Simulation summary

Rb2SrSnIBr5 (space group Pmmm) was studied in optB86b-vdW, where its calculated smallest direct gap equals 1.235 eV.
Bi$_{4}$Se$_{3}$ (space group No. 166) was studied in PBEsol, where its volume equals 29.6 Å³/atom. Measurements on Bi4Se3 (R-3m) find a volume of 30.08 Å³/atom (diffraction).
Within PBE, FePt$_{2}$ (space group No. 164) is found to have a volume of 14.7 Å³/atom.
HfMoN$_{2}$ (space group No. 187) (-2% uniaxial strain along [1-100]) was studied in PBE, where its mean transverse strain equals 0.473 %.
Within PBE, YSc$_{2}$AlN$_{4}$ (space group No. 139) (-1.2% uniaxial strain along [001]) is found to have a calculated smallest direct gap of 0.376 eV.
Within WC, CuPt-ordered InGaP$_{2}$ (space group No. 160) is found to have a volume of 22.9 Å³/atom.
Within PBE, SnC (space group No. 156) is found to have a hole mass (harmonic mean over directions) of 0.208 m_e.
thortveitite-type Cu$_{2}$P$_{2}$O$_{7}$ was studied in LDA+U, where its net moment equals 0.18 μB/atom.